Computed values

formula	space group	case	functional	remark	result	experimental value
WC-type tantalum monocarbide	P-6m2	sheared by +2.25% between the [11-20] and [1-100] axes	r²SCAN	-	softest optical mode frequency at q = 0 (negative if unstable) 484.8 cm⁻¹	-
Cd3ZnSTe3	R3m	+3% isotropic strain within the (11-20) plane	PET-OMat-S+D3(BJ) (machine-learned potential)	-	softest optical mode frequency at q = 0 (negative if unstable) 21.37 cm⁻¹	-
cubic STO	Pm-3m	sheared by +1.12% between the [110] and [001] axes	r²SCAN+D3(BJ)-ATM	-	softest optical mode frequency at q = 0 (negative if unstable) -75.63 cm⁻¹; average electronic part of the relative permittivity 5.631; long-wavelength index of refraction (isotropic average) 2.373	unstrained SrTiO3 (Pm-3m): refractive index = 2.49 (average index); unstrained SrTiO3 (cubic perovskite, Pm-3m): electronic permittivity = 5.1 (single crystal, ellipsometry)
NaGaAs	C2/m	-	GGA-PBEsol	-	softest optical mode frequency at q = 0 (negative if unstable) 77.97 cm⁻¹	-
Mg2Hg5S7	R3m	sheared by +1.5% between the [0001] and [1-100] axes	HSE	-	softest optical mode frequency at q = 0 (negative if unstable) 17.44 cm⁻¹	-
AgCuAsO4	I-4	+1.5% shear strain between [100] and [001]	SevenNet-0 (machine-learned potential)	-	softest optical mode frequency at q = 0 (negative if unstable) 20.48 cm⁻¹	-
Zn4SnGeO8	F-43m	-	r²SCAN	-	softest optical mode frequency at q = 0 (negative if unstable) 100.6 cm⁻¹; orientation-averaged phonon thermal conductivity at 300 K 7.594 W m-1 K-1; κl,avg (300 K, no isotope scattering) 7.692 W m-1 K-1	-
WVIr2	P4/mmm	-	GGA-PBEsol	-	softest optical mode frequency at q = 0 (negative if unstable) 95.07 cm⁻¹	-
wolframite indium niobate	-	at 2 GPa	GGA-PBEsol	-	softest optical mode frequency at q = 0 (negative if unstable) 116.8 cm⁻¹	-
CaZn3Se4	P-43m	-	GGA-PBEsol	-	softest optical mode frequency at q = 0 (negative if unstable) 45.14 cm⁻¹; orientation-averaged phonon thermal conductivity at 300 K 2.967 W m-1 K-1; κl,avg (300 K, no isotope scattering) 3.022 W m-1 K-1	-
Sr2FeTaO6	Fm-3m	-	r²SCAN	not the ground state	softest optical mode frequency at q = 0 (negative if unstable) -122.9 cm⁻¹	-
Cs3TlF4	R3m	-	r²SCAN	-	softest optical mode frequency at q = 0 (negative if unstable) 34.62 cm⁻¹	-
SbGa3N3As	Cm	-	GGA-PBEsol	-	softest optical mode frequency at q = 0 (negative if unstable) 71.79 cm⁻¹	-
ordered HgS0.5Se0.5	Pmm2	-	r²SCAN	-	softest optical mode frequency at q = 0 (negative if unstable) 11.76 cm⁻¹	-
ZrTiTe4	C2/m	-	r²SCAN+D3(BJ)	-	softest optical mode frequency at q = 0 (negative if unstable) 55.29 cm⁻¹	-
Ta7Mo	Cmmm	-	PET-OMat-S (machine-learned potential)	-	softest optical mode frequency at q = 0 (negative if unstable) 86.63 cm⁻¹	-
Ga2Al2P3Sb	P3m1	-	GFN1-xTB (tight binding)	-	softest optical mode frequency at q = 0 (negative if unstable) 25.86 cm⁻¹	-
MnRh2Ti	Fm-3m	on the lattice of MnRh2Ga	SevenNet-0 (machine-learned potential)	-	softest optical mode frequency at q = 0 (negative if unstable) 93.42 cm⁻¹	-
VRu2Zn	P4/mmm	-1% [110] uniaxial strain	HSE03	-	softest optical mode frequency at q = 0 (negative if unstable) 92.64 cm⁻¹	-
AgGeSeS2	C2/m	+3% biaxial strain in the (001) plane	r²SCAN+D3(BJ)	-	softest optical mode frequency at q = 0 (negative if unstable) 28.11 cm⁻¹	-
ordered Ba0.25Ca0.75Ge2	R32	-	GGA-PBEsol	-	softest optical mode frequency at q = 0 (negative if unstable) -38.61 cm⁻¹	-
PbWF6	R-3	-	SevenNet-0 (machine-learned potential)	-	softest optical mode frequency at q = 0 (negative if unstable) 75.81 cm⁻¹	-
K3TeO3F3	R3	-	r²SCAN	-	softest optical mode frequency at q = 0 (negative if unstable) 64.85 cm⁻¹; average electronic part of the relative permittivity 2.328; long-wavelength index of refraction (isotropic average) 1.526; optical birefringence (extraordinary minus ordinary) -0.015	-
Ru2Cu2Co	Immm	using the Ru2Rh2Co cell parameters	PET-OMat-S (machine-learned potential)	-	softest optical mode frequency at q = 0 (negative if unstable) 96.81 cm⁻¹	-